DFT results

trigonal Ga$_3$In$_3$P$_2$As$_4$ (P3m1, #156) was studied in HSE06, where its computed largest gap near E$_F$ equals 0.826 eV and its computed HOMO-LUMO energy gap ΔE$_{HL}$ equals 0.826 eV. Within HSE06, tetragonal Ca$_4$AsS$_2$Cl (I4/mmm, #139) is found to have a computed largest gap near E$_F$ of 2.254 eV and a computed HOMO-LUMO energy gap ΔE$_{HL}$ of 2.254 eV. Within HSE06, the neutral N vacancy (V$_{N}$) (site 2 of 8) in monoclinic Al$_4$GaIn$_3$N$_8$ (Cm, #8) (32-atom supercell) is found to have a computed largest gap near E$_F$ of 1.711 eV and a computed HOMO-LUMO energy gap ΔE$_{HL}$ of 0.000 eV. Substitutional Ti on the vanadium site (Ti$_{V}$) in cubic V$_2$ZrO$_7$ (Pa$\bar{3}$, #205) (site fraction 1/8) was studied in PBEsol, where its computed largest gap near E$_F$ equals 2.385 eV and its computed HOMO-LUMO energy gap ΔE$_{HL}$ equals 0.000 eV. In experiments on undoped V2ZrO7 (Pa-3), the optical gap is 2.05 eV (ceramic, 298 K, UV-vis absorption). Within HSE06, In substituting for Ge in post-perovskite MgGeO3 (Cmcm) (8.33% In) is found to have a computed largest gap near E$_F$ of 4.017 eV, a computed HOMO-LUMO energy gap ΔE$_{HL}$ of 0.170 eV, a total spin magnetic moment of the cell of 1 μB and a largest local magnetic moment (spin contribution) of 0.163 μB. In experiments on undoped MgGeO3 (Pbca), the optical gap is 5.68 eV (polycrystal, 295 K, diffuse reflectance). Within LC-ωPBE, a neutral Br vacancy in Li2ClBr (P-4m2) (32-atom cell) (remark: doubtful) is found to have a computed largest gap near E$_F$ of 5.938 eV. Neutral interstitial F (F$_{i}$) in hexagonal Ga$_2$O$_3$ (P6$_3$/mmc, #194) (40-atom supercell) was studied in HSE06, where its computed largest gap near E$_F$ equals 2.025 eV, its computed HOMO-LUMO energy gap ΔE$_{HL}$ equals 2.025 eV, its total spin magnetic moment of the cell equals 1 μB and its largest local magnetic moment (spin contribution) equals 0.657 μB. Experimentally, undoped Ga2O3 (C2/m) has a band gap of 4.9 eV (direct). triclinic ordered Sn$_{0.1}$Ge$_{0.2}$Si$_{0.7}$ (P1, #1) was studied in HSEsol (remark: doubtful), where its computed largest gap near E$_F$ equals 0.927 eV and its computed HOMO-LUMO energy gap ΔE$_{HL}$ equals 0.927 eV. Within HSE06, Pb7S3SeTe3 (Cm) is found to have a computed largest gap near E$_F$ of 0.702 eV and a computed HOMO-LUMO energy gap ΔE$_{HL}$ of 0.702 eV. Substitutional Se on the O site (Se$_{O}$) (5-fold site) in monoclinic LaO$_2$ (C2/m, #12) (site fraction 1/36) was studied in r2SCAN, where its computed largest gap near E$_F$ equals 3.222 eV and its computed HOMO-LUMO energy gap ΔE$_{HL}$ equals 3.222 eV. Within optB86b-vdW, the neutral K vacancy (V$_{K}$) in monoclinic TaLa$_2$KO$_6$ (C2/m, #12) (40-atom supercell) is found to have a computed largest gap near E$_F$ of 3.965 eV and a computed HOMO-LUMO energy gap ΔE$_{HL}$ of 0.000 eV. A neutral O interstitial in Na2ZnGeO4 (Pc) (32-atom cell) was studied in DD-PBE0, where its computed largest gap near E$_F$ equals 5.883 eV and its computed HOMO-LUMO energy gap ΔE$_{HL}$ equals 5.883 eV.